When MgTe2 (Pnnm) is calculated with HSE, the computed electronic band gap is 1.4 eV. We ran r²SCAN+rVV10 on Sn4SSeTe2 (R-3m) (on the lattice of Pb4SSeTe2) and found that its computed electronic band gap is 0.0 eV. Measurements on GaTe (C2/m) find a band gap of 1.66 eV (monoclinic layered, photoluminescence). We ran rVV10 on monoclinic GaTe (C2/m) and found that its computed electronic band gap is 0.4 eV. When Sr2TaNO3 (Cmcm) (-3.6% biaxial strain in the (010) plane, other dimensions held) is calculated with LMBJ, the computed electronic band gap is 2.1 eV. When Si1 Ti1 Zr1 (#139) (biaxially strained by +2.4% in the (001) plane) is calculated with v2-sregTM, the computed electronic band gap is 0.0 eV. We ran vdW-DF on ScTiP (P4/nmm) and found that its computed electronic band gap is 0.0 eV. We ran HSE on Pb1 Pt2 Sc1 (#225) and found that its computed electronic band gap is 0.0 eV. When Na4BaP2 (R-3m) (on the lattice of Na4RaP2) is calculated with TASK, the computed electronic band gap is 2.5 eV. When ordered AlGe$_{0.5}$Si$_{0.5}$ (#8) is calculated with HSE, the computed electronic band gap is 0.0 eV. When ordered Hg$_{0.5}$Zn$_{0.5}$Se (#156) is calculated with LC-ωPBE, the computed electronic band gap is 5.1 eV. We ran r²SCAN50 on ordered Mg$_{0.5}$Cd$_{0.5}$O (#122) and found that its computed electronic band gap is 5.7 eV. When C1 N2 Nb2 V1 (#38) is calculated with HSE12s+SOC, the computed electronic band gap is 0.0 eV. In experiments on unstrained PtGe2 (Pnnm), the band gap is 0 eV (metallic, no gap). We ran HISS on PtGe2 (Pnnm) (-1% biaxial strain in the (001) plane) and found that its computed electronic band gap is 0.0 eV. When Mg1 Pb1 S3 Sn1 (#156) is calculated with HSE, the computed electronic band gap is 0.6 eV. When Ga1 In2 Se2 Te1 (#156) is calculated with HISS, the computed electronic band gap is 1.1 eV. When CsPbI3 (I4/mcm) is calculated with DD-r²SCANH, the computed electronic band gap is 2.6 eV.